First-principles data

Compound; Space group; Case; Theory; Remark; Result; experiment
CsRbGeBr3Cl; I4mm; -; PBEsol; -; "directionally averaged hole effective mass (harmonic mean) 0.137 m₀; VRH shear modulus G 7.44 GPa; VRH-averaged elastic modulus E 19.59 GPa; C11 42.70 GPa; C12 4.42 GPa; C13 8.58 GPa"; -
InGa2AlAs4; Pmm2; +1.6% biaxial strain in the (001) plane; PBEsol; -; mean atomic volume 24 A^3/atom; -
cobalt aluminum silicide Co2AlSi2; P-3m1, #164; -; r²SCAN; -; heat of formation -0.5 eV atom⁻¹; -
lanthanum gadolinium aluminum telluride LaGd2Al3Te6; P1, #1; -; r²SCAN; -; heat of formation -1.1 eV atom⁻¹; -
SrTiO3; Imma; -; Hartree-Fock; doubtful; mean atomic volume 12 A^3/atom; SrTiO3 (Pm-3m): volume 11.91 Å³/atom (diffraction)
Cd3HgSTe3; Pm, #6; -; r²SCAN-L; -; mean atomic volume 33 A^3/atom; -
yttrium hafnium zirconium phosphide Y4HfZrP6; Cmmm, #65; -; r²SCAN; -; "ρ_calc 5.328 g cm⁻³; average distance from each atom to its closest neighbor 2.708 Å; lattice parameter a 5.531 Å; b-axis lattice constant 16.53 Å; unit-cell edge length c 5.530 Å; mean nearest-neighbour (NN) distance of zirconium for a coordination number of 6 2.736 Å"; -
calcium lead fluoride CaPbF4; P4/mmm, #123; -; PBEsol; -; "VRH shear modulus G 31.07 GPa; VRH-averaged elastic modulus E 82.61 GPa; maximum phonon frequency at Γ (simulation cell) 364.9 cm-1; energy relative to the composition-weighted average of CaF2 and PbF2 in their Fm-3m forms 17.98 meV per atom; Poisson's ratio (Voigt–Reuss–Hill average) 0.330; longitudinal wave velocity of the polycrystalline aggregate 4.550 km/s"; -